Computed values

[HSE06] NbNa7P4 (No. 31): calculated min. direct gap = 2.01 eV, calculated fundamental gap including spin–orbit effects = 1.89 eV
[r2SCAN] AuO (P21/c): calculated min. direct gap = 0.67 eV, calculated fundamental gap including spin–orbit effects = 0.30 eV
[r2SCAN+rVV10] CdRbCsBr4 (No. 11): calculated min. direct gap = 3.73 eV
[HSE06] ZnLiNa2Cl5 (No. 36): calculated min. direct gap = 5.64 eV, calculated fundamental gap including spin–orbit effects = 5.63 eV
[HSE06] IrMgF6 (No. 149): calculated min. direct gap = 2.18 eV
[HSE06] CrMgB14 (No. 74): calculated min. direct gap = 0.06 eV
[HSE06] C7H7Cl2CuN7 (No. 2): calculated min. direct gap = 2.97 eV
[HSE06] PuScO5 (No. 15): calculated min. direct gap = 2.91 eV
[HSE06] V2SrCs2O7 (No. 15): calculated min. direct gap = 5.23 eV, calculated fundamental gap including spin–orbit effects = 5.14 eV
[r2SCAN] LiMnO4 (Cmcm): calculated min. direct gap = 1.72 eV
[HSE06] SnCoKO4 (No. 10): calculated min. direct gap = 4.41 eV, calculated fundamental gap including spin–orbit effects = 4.23 eV
[HSE06] NaBiWO4(SeO4) (I-4): calculated min. direct gap = 5.14 eV, calculated fundamental gap including spin–orbit effects = 4.22 eV, calculated spin-orbit-corrected direct band-gap energy = 4.36 eV
[HSE06] cobalt phosphoselenide (No. 29): calculated min. direct gap = 2.11 eV, calculated fundamental gap including spin–orbit effects = 1.68 eV
[HSE06] CrThO10I2 (No. 19): calculated min. direct gap = 4.00 eV, calculated fundamental gap including spin–orbit effects = 3.94 eV, calculated spin-orbit-corrected direct band-gap energy = 4.00 eV
[HSE06] Cs2SbCl4F2 (P-1): calculated min. direct gap = 1.15 eV, calculated fundamental gap including spin–orbit effects = 1.11 eV
[HSE06] C7H8N2O2 (No. 9): calculated min. direct gap = 2.71 eV, calculated fundamental gap including spin–orbit effects = 2.71 eV; vs expt.: optical gap = 2.49 eV (powder, diffuse reflectance)
[HSE06] Zn2CdNaF7 (No. 74): calculated min. direct gap = 5.10 eV, calculated fundamental gap including spin–orbit effects = 5.10 eV
[HSE06] Zn2BaRb2S4 (No. 12): calculated min. direct gap = 3.10 eV, calculated fundamental gap including spin–orbit effects = 3.05 eV
[HSE06] C11H7ClFN3O (Cc): calculated min. direct gap = 3.30 eV, calculated fundamental gap including spin–orbit effects = 3.30 eV
[HSE06] C6H8Li2O10S2 (P-1): calculated min. direct gap = 5.10 eV, calculated fundamental gap including spin–orbit effects = 5.10 eV
[HSE06] TaS2Br (No. 63): calculated min. direct gap = 1.12 eV, calculated fundamental gap including spin–orbit effects = 1.12 eV, calculated spin-orbit-corrected direct band-gap energy = 1.12 eV
[HSE06] spinel magnesium manganese(III) oxide (No. 141): calculated min. direct gap = 3.22 eV
[HSE06] SrCoAsO5H (No. 19): calculated min. direct gap = 4.13 eV
[r2SCAN] MgBa2B6O12 (No. 148): calculated min. direct gap = 6.45 eV
[HSE06] Cd2Ca3P4 (No. 12): calculated min. direct gap = 0.26 eV, calculated fundamental gap including spin–orbit effects = 0.22 eV, calculated spin-orbit-corrected direct band-gap energy = 0.26 eV
[HSE06] SrLiCsCl4 (No. 11): calculated min. direct gap = 6.50 eV, calculated fundamental gap including spin–orbit effects = 6.49 eV
[HSE06] copper antimony disulphide (No. 15): calculated min. direct gap = 1.99 eV, calculated fundamental gap including spin–orbit effects = 1.89 eV, calculated spin-orbit-corrected direct band-gap energy = 1.97 eV; vs expt.: CuSbS2 (Pnma): smallest direct gap = 1.6 eV (300 K, optical absorption); CuSbS2 (phase not stated): band gap = 1.55 eV (300 K, indirect, optical absorption)
[HSE06] IrAgCs2Cl6 (No. 225): calculated min. direct gap = 2.18 eV, calculated fundamental gap including spin–orbit effects = 2.02 eV, calculated spin-orbit-corrected direct band-gap energy = 2.02 eV
[HSE06] CrAlSc2S6 (No. 146): calculated min. direct gap = 2.52 eV
[HSE06] MnZnRb2F6 (No. 225): calculated min. direct gap = 4.89 eV
[r2SCAN+rVV10] C14H16F5N3O (No. 2): calculated min. direct gap = 3.10 eV
[HSE06] cobalt metastannate (No. 161): calculated min. direct gap = 2.40 eV, calculated fundamental gap including spin–orbit effects = 2.28 eV